Calculated properties

crystal; functional; ion-clamped dielectric constant; refractive index; birefringence δ; sub-bandgap reflectance; high-frequency polarizability α_∞ [Å³ per formula unit]; expt.
protoenstatite (MgSiO3); HSE06; 2.63; 1.62; 0.004; 0.056; 4.52; "size of the birefringence 0.01 (protoenstatite, at 589 nm); MgSiO3 (Pbca): electronic permittivity 2.76 (along a, 60 K, polarised infrared reflectance); MgSiO3 (clinoenstatite): refractive index 1.66 (at 589 nm, single value)"